First-principles data

compound & symmetry & system & lab value & method & remark & result \\
\hline
Ge$_3$Si$_2$Sn & #119 & -1.5% biaxial strain in the (001) plane & - & PBE0 & doubtful: the step to a band edge, which was taken from another method's bands, may not hold here & computed band gap 1.37 eV \\
KNbO$_3$ & #148 & - & - & SevenNet-0 (machine-learned potential) & - & energy relative to the R3m structure 19.87 meV/atom \\
γ-Ge3N4 & Fd-3m & - & - & HSE06@PBE & - & computed band gap 3.34 eV \\
MoTe$_4$W & - & 2D slab & - & vdW-DF-cx & - & ionization energy 4.95 eV \\
In2Al2SbAs2P & Pmm2 & - & - & GGA-PBE & - & energy of formation -0.29 eV/atom \\
HfPtSi2 & Pmc21 & -3.6% biaxial strain in the (010) plane, other dimensions held & - & r²SCAN & - & mean distance to the nearest neighbour 2.497 Å; shortest distance from Pt to its first shell of neighbours 2.418 Å; longest distance from Pt to its first shell of neighbours 2.552 Å \\
Ge$_3$Ni$_4$Pt$_4$Si$_5$ & #6 & +2.4% uniaxial strain along [010] & - & GGA-PBEsol & - & longest distance from Ni to its first shell of neighbours 2.863 Å; mean transverse strain -0.938 % \\
Si$_2$W & #225 & - & Si2W (I4/mmm): volume 13.48 Å³/atom (diffraction) & GGA-PBEsol & - & volume 16.6 Å³/atom \\
Ba$_2$O$_6$SnTi & #123 & +0.5% uniaxial strain along [100] & - & PET-OMat-S (machine-learned potential) & - & energy relative to the unstrained cell 0.226 meV/atom; uniaxial stress, positive in tension 1.033 GPa \\
CoNiSi$_2$ & #25 & +1.5% shear strain between [001] and [010] & - & r²SCAN & - & computed band gap 0.00 eV \\
ZnCdSeTe & P3m1 & +1% biaxial strain in the (11-20) plane & - & GGA-PBEsol & - & energy relative to the unstrained cell 1.286 meV/atom; mean in-plane stress, positive in tension 0.825 GPa \\
CHfN$_2$Ti$_2$ & #156 & -4.5% biaxial strain in the (11-20) plane & - & GGA-PBEsol & - & lattice constant a 3.002 Å; lattice constant c 7.148 Å; density 9.026 g/cm³; mean distance to the nearest neighbour 2.055 Å; shortest distance from C to its first shell of neighbours 2.057 Å; longest distance from C to its first shell of neighbours 2.196 Å \\